orthorhombic CsGeClI2 in Pmmm, no. 47 by PET-OMAD-S (machine-learned potential) → isotropic shear modulus μ (Hill approximation) 10.46 GPa, Hill-averaged Young's modulus 26.86 GPa, Poisson's ratio (Voigt–Reuss–Hill average) 0.284, vL (polycrystal) 2.758 km s⁻¹, transverse wave speed cT in a polycrystalline solid 1.514 km s⁻¹, elastic-constant Debye temperature TD 152.2 K
face-centered cubic palladium by CHGNet 0.3.0 (machine-learned potential) → isotropic shear modulus μ (Hill approximation) 30.65 GPa, Hill-averaged Young's modulus 86.47 GPa, elastic constant C11 183.0 GPa, elastic constant C12 150.3 GPa, elastic constant C44 46.63 GPa, Poisson's ratio (Voigt–Reuss–Hill average) 0.411 [experimental value: shear modulus = 48 GPa (fcc, 293 K), Young's modulus = 124 GPa (in tension), C11 = 227 GPa (single crystal), C12 = 176.1 GPa (0 K, low-temperature limit), C44 = 71.73 GPa (cubic, single crystal, 300 K), Poisson's ratio = 0.393 (polycrystal, static optical interferometry)]
orthorhombic Fe2CoPt3Ni2 in Cmmm, no. 65 by EAM (force field) → isotropic shear modulus μ (Hill approximation) 49.59 GPa, Hill-averaged Young's modulus 137.2 GPa, Poisson's ratio (Voigt–Reuss–Hill average) 0.383, vL (polycrystal) 4.202 km s⁻¹, transverse wave speed cT in a polycrystalline solid 1.828 km s⁻¹, elastic-constant Debye temperature TD 266.9 K
orthorhombic Hf2SiGeO8 in Imm2, no. 44 by SevenNet-0+D3(BJ) (machine-learned potential) → isotropic shear modulus μ (Hill approximation) 93.65 GPa, Hill-averaged Young's modulus 244.9 GPa, Poisson's ratio (Voigt–Reuss–Hill average) 0.307, vL (polycrystal) 6.649 km s⁻¹, transverse wave speed cT in a polycrystalline solid 3.506 km s⁻¹, elastic-constant Debye temperature TD 530.6 K
TaWMoP3 in P3m1 by PET-OMat-S (machine-learned potential) → isotropic shear modulus μ (Hill approximation) 136.9 GPa, Hill-averaged Young's modulus 338.1 GPa, elastic constant C11 324.4 GPa, elastic constant C12 117.5 GPa, elastic constant C13 145.6 GPa, elastic constant C33 489.6 GPa
1T-hafnium disulfide in P-3m1, no. 164 by optB88-vdW → isotropic shear modulus μ (Hill approximation) 27.25 GPa, Hill-averaged Young's modulus 66.90 GPa, elastic constant C11 147.6 GPa, elastic constant C12 28.42 GPa, elastic constant C13 10.74 GPa
Cu2Ga2SSe3 in C2 by PET-OMat-S (machine-learned potential) → isotropic shear modulus μ (Hill approximation) 29.29 GPa, Hill-averaged Young's modulus 76.13 GPa
simple cubic tin, 1 GPa by PBE+D3(BJ) → isotropic shear modulus μ (Hill approximation) 14.05 GPa, Hill-averaged Young's modulus 39.01 GPa, elastic constant C11 139.5 GPa, elastic constant C12 17.16 GPa, elastic constant C44 1.62 GPa, Poisson's ratio (Voigt–Reuss–Hill average) 0.388 [experimental value: Sn (I41/amd) at ambient pressure: Young's modulus = 55 GPa (298 K), Poisson's ratio = 0.33 (293 K, annealed); Sn (tetragonal, I41/amd) at ambient pressure: shear modulus = 20.4 GPa (polycrystal)]
NbSiC2 in P63mc by PET-OMAD-S (machine-learned potential) → isotropic shear modulus μ (Hill approximation) 76.01 GPa, Hill-averaged Young's modulus 201.4 GPa, elastic constant C11 324.0 GPa, elastic constant C12 99.34 GPa, elastic constant C13 138.3 GPa, elastic constant C33 331.6 GPa
hexagonal MoPb2 in P6222, no. 180 by LDA → isotropic shear modulus μ (Hill approximation) 48.54 GPa, Hill-averaged Young's modulus 127.4 GPa, elastic constant C11 159.2 GPa, elastic constant C12 70.91 GPa, elastic constant C13 86.48 GPa, elastic constant C33 233.5 GPa
Hg2SeS in P-4m2 by Stillinger-Weber (force field) → isotropic shear modulus μ (Hill approximation) 21.27 GPa, Hill-averaged Young's modulus 56.99 GPa, elastic constant C11 90.49 GPa, elastic constant C12 38.98 GPa, elastic constant C13 48.65 GPa, elastic constant C33 80.33 GPa
hcp ruthenium, 4 GPa by MACE-MPA-0 (machine-learned potential) → isotropic shear modulus μ (Hill approximation) 222.6 GPa, Hill-averaged Young's modulus 558.2 GPa, elastic constant C11 706.3 GPa, elastic constant C12 214.2 GPa, elastic constant C13 216.7 GPa, elastic constant C33 692.1 GPa [experimental value: Ru (P63/mmc) at ambient pressure: shear modulus = 190.9 GPa (single crystal, 295 K), Young's modulus = 410 GPa (polycrystal, as cast); Ru (hcp, P63/mmc) at ambient pressure: C11 = 562.6 GPa (single crystal, 298 K), C13 = 168 GPa (300 K), C33 = 624.2 GPa (single crystal, 298 K); Ru (hexagonal, P63/mmc) at ambient pressure: C12 = 187.4 GPa (single crystal, 293 K, ultrasonic)]